Computed values

formula & symmetry & measured & functional & result \\
\hline
rhombohedral PbMg(CO3)2 & R-3, no. 148 & - & HSE06 & theoretical minimum direct band gap 5.95 eV \\
tetragonal sodium thallium barium telluride (NaTlBa2Te4) & I-42m, no. 121 & - & HSE06 & theoretical minimum direct band gap 1.61 eV \\
rhombohedral lithium strontium calcium oxide (Li6SrCa2O6) & R-3, no. 148 & - & HSE06 & theoretical minimum direct band gap 6.35 eV \\
tetragonal Ag2BrCl & P4/mmm, no. 123 & - & HSE06 & theoretical minimum direct band gap 4.16 eV \\
HgBC4N4 & R-3 & - & HSE06 & theoretical minimum direct band gap 5.61 eV \\
rhombohedral AlAsF6 & R-3, no. 148 & - & HSE06 & theoretical minimum direct band gap 6.46 eV \\
SiP2 & P-421m & SiP2 (orthorhombic layered, Pnma): smallest direct gap = 2.26 eV (polarisation-resolved reflectance contrast) & HSE06 & theoretical minimum direct band gap 2.32 eV; mass density 2.34 g/cm³ \\
rhombohedral Mg2PBr & R-3m, no. 166 & - & HSE06 & theoretical minimum direct band gap 2.24 eV \\
orthorhombic Li2GeO3 (lithium metagermanate) & Cmc21, no. 36 & optical gap = 6.0 eV, density = 3.5 g/cm³ (single crystal, 293 K, ultrasonic velocity) & PBE0 & theoretical minimum direct band gap 6.51 eV; mass density 3.51 g/cm³ \\
orthorhombic NOF (nitrosyl fluoride) & Pnma, no. 62 & - & HSE06 & theoretical minimum direct band gap 5.00 eV \\
orthorhombic barium lanthanum oxide (BaLa2O4) & Pnma, no. 62 & - & HSE06 & theoretical minimum direct band gap 4.61 eV \\
trigonal cadmium hafnium chloride (CdHfCl6) & P-31c, no. 163 & - & HSE06+D3 & theoretical minimum direct band gap 5.07 eV; mass density 3.99 g/cm³; energy relative to competing phases -5 meV/atom \\
PbSnI4 & P2/m & - & HSE06 & theoretical minimum direct band gap 2.53 eV; theoretical band gap including spin-orbit coupling 1.96 eV \\
monoclinic strontium cadmium tin oxide (SrCdSn2O6) & C2/m, no. 12 & - & HSE06 & theoretical minimum direct band gap 3.71 eV; mass density 5.58 g/cm³; energy relative to competing phases 69 meV/atom \\
cubic CsBF4 (cesium tetrafluoroborate) & F-43m, no. 216 & - & r²SCAN & theoretical minimum direct band gap 8.24 eV \\
trigonal Al4Sb2O9 & P-3c1, no. 165 & - & HSE06 & theoretical minimum direct band gap 5.22 eV; theoretical band gap including spin-orbit coupling 4.40 eV \\
orthorhombic LiBa2NF2 & Immm, no. 71 & - & HSE06 & theoretical minimum direct band gap 2.01 eV \\
hexagonal ZrI2 (zirconium diiodide) & P63/mmc, no. 194 & ZrI2 (α (β-MoTe2 type), P21/m): band gap = 0.1 eV (approximate, electrical) & r2SCAN+rVV10 & theoretical minimum direct band gap 1.26 eV \\
trigonal magnesium beryllium arsenide (MgBe2As2) & P-3m1, no. 164 & - & HSE06 & theoretical minimum direct band gap 3.15 eV \\
tetragonal NaGaSi2N4 & I-4, no. 82 & - & HSE06 & theoretical minimum direct band gap 4.67 eV \\
LiCoTiO4 & Imma & - & HSE06 & theoretical minimum direct band gap 3.81 eV \\
tetragonal germanium disulfide & I-42d, no. 122 & - & HSE06 & theoretical minimum direct band gap 3.86 eV \\
monoclinic ThCN & C2/m, no. 12 & - & r2SCAN+rVV10 & theoretical minimum direct band gap 2.09 eV \\
triclinic SbAs3S6 & P-1, no. 2 & - & HSE06 & theoretical minimum direct band gap 2.81 eV \\
trigonal LaGaTeO6 & P312, no. 149 & - & HSE06 & theoretical minimum direct band gap 5.42 eV; mass density 5.99 g/cm³; energy relative to competing phases -42 meV/atom \\
monoclinic ThTe2I2 & C2/m, no. 12 & - & HSE06 & theoretical minimum direct band gap 1.49 eV \\
monoclinic K2SiOTe2 & P21, no. 4 & - & HSE06 & theoretical minimum direct band gap 3.30 eV \\
monoclinic calcium rhodium oxide (Ca3Rh2O6) & C2/m, no. 12 & - & HSE06 & theoretical minimum direct band gap 3.46 eV \\
hexagonal Ca(OH)Cl (calcium hydroxychloride) & P63mc, no. 186 & - & HSE06 & theoretical minimum direct band gap 6.98 eV \\
orthorhombic ZnCrO4 (zinc chromate) & Cmcm, no. 63 & - & HSE06 & theoretical minimum direct band gap 3.38 eV \\
monoclinic Rb2GeS3 & C2/m, no. 12 & - & HSE06 & theoretical minimum direct band gap 3.27 eV \\
CaZnO2 & P4/mmm & - & HSE06 & theoretical minimum direct band gap 1.06 eV; mass density 4.62 g/cm³ \\